First-principles data

1. IrBiS (Pmn21): PET-MAD-S 1.6 (machine-learned potential) (remark: without LO-TO splitting) highest phonon wavenumber at q = 0 (without LO–TO splitting) 329 1/cm [expt.: IrBiS (P213): highest zone-centre phonon = 328.8 cm⁻¹ (single crystal, 295 K, Raman)]
2. orthorhombic LaTiNO2 (Pmma), under an applied pressure of 15 GPa: r²SCAN electron band mass 0.46 m_0
3. LuIn2Si (P4/mmm): PBEsol formation enthalpy -0.31 eV/atom
4. orthorhombic MoO3 (Ama2): LDA calculated energy band gap 2.27 eV [expt.: MoO3 (α): band gap = 3.0 eV (approximate, reported values vary from 2.7 to 3.2 eV)]